With r2SCAN meta-GGA, we obtain for monoclinic Sn2Ni3CoY4 [Cm, monoclinic] (-0.5% biaxial strain in the (010) plane) an atomic volume of 20.1 A^3/atom.
Calculations on orthorhombic Ti4MgCaO8 [Amm2, orthorhombic] with MACE-MPA-0 (machine-learned potential) yield an atomic volume of 10.6 A^3/atom.
Measurements on SiO2 (P3121) find a volume of 12.58 Å³/atom (diffraction). Calculations on monoclinic SiO2 (silicon(IV) oxide) [C2/m, monoclinic] with vdW-DF2 yield an atomic volume of 8.7 A^3/atom.
With SevenNet-l3i5 (machine-learned potential), we obtain for rhombohedral AlSc3Zn2O8 [R-3m, rhombohedral] an atomic volume of 11.6 A^3/atom.
With r2SCAN meta-GGA, we obtain for tetragonal WMo2Ge2 [P4/mbm, tetragonal] an atomic volume of 15.2 A^3/atom.
With r2SCAN meta-GGA, we obtain for monoclinic CuAg2PS4 [C2, monoclinic] an atomic volume of 19.9 A^3/atom.
Calculations on Ni8Si [I4/mmm] with HSE06 hybrid DFT (remark: doubtful) yield an atomic volume of 10.9 A^3/atom.
Calculations on monoclinic Mn7Pd3 [C2/m, monoclinic] with DFT (PBEsol) (remark: doubtful) yield an atomic volume of 12.8 A^3/atom.
With HSE06 hybrid DFT, we obtain for rhombohedral MoLu6O12 an atomic volume of 12.8 A^3/atom.
Calculations on tetragonal Cr2ScGe2 [I4/mmm, tetragonal] with DFT (PBEsol) yield an atomic volume of 15.6 A^3/atom.
Calculations on tetragonal Ir2ScHf [P42/mmc, tetragonal] with DFT (PBEsol) yield an atomic volume of 16.8 A^3/atom.
With r2SCAN meta-GGA, we obtain for tetragonal NbRbCs2OF5 [I4mm, tetragonal] an atomic volume of 20.8 A^3/atom.
With PET-OMat-S (machine-learned potential), we obtain for Ga6NP5 [P3m1] (-0.5% biaxial strain in the (0001) plane) an atomic volume of 19.2 A^3/atom.
Calculations on orthorhombic BiZnMg3CsAs2 [Pmm2, orthorhombic] with HSE06 hybrid DFT yield an atomic volume of 28.5 A^3/atom.
With r²SCAN+D3(BJ), we obtain for C4H12F4O2Se2Sn2 [P-1] (+1.2% uniaxial strain along [100]) an atomic volume of 11.8 A^3/atom.
Calculations on trigonal BiK3As6Se12 [P-3, trigonal] (-1% uniaxial strain along [1-100]) with r2SCAN meta-GGA yield an atomic volume of 29.9 A^3/atom.
Calculations on rhombohedral Tl2SrSe2O8 [R-3m, rhombohedral] with HISS+SOC yield an atomic volume of 16.7 A^3/atom.
With GFN1-xTB (tight binding), we obtain for rhombohedral ordered Sb0.5P0.5As2Ga2 [R3m, rhombohedral] an atomic volume of 24.7 A^3/atom.
With r²SCAN+rVV10, we obtain for Ga2Bi2S5 [P-3m1] an atomic volume of 22.3 A^3/atom.
Calculations on HfZrO4 [P-4m2] (-1.2% biaxial strain in the (001) plane) with r2SCAN meta-GGA yield an atomic volume of 10.9 A^3/atom.
Calculations on VPbO2 [R-3m] with r2SCAN meta-GGA yield an atomic volume of 14.5 A^3/atom.
Calculations on tetragonal In3NiMn2 [P4/mmm, tetragonal] (+1% biaxial strain in the (110) plane) with SevenNet-0 (machine-learned potential) yield an atomic volume of 17.4 A^3/atom.
With SevenNet-l3i5 (machine-learned potential), we obtain for rhombohedral CrCoSc2O6 [R-3, rhombohedral] an atomic volume of 10.6 A^3/atom.
Calculations on monoclinic CoPbKH6 [Cm, monoclinic] with DFT (PBEsol) yield an atomic volume of 11.7 A^3/atom.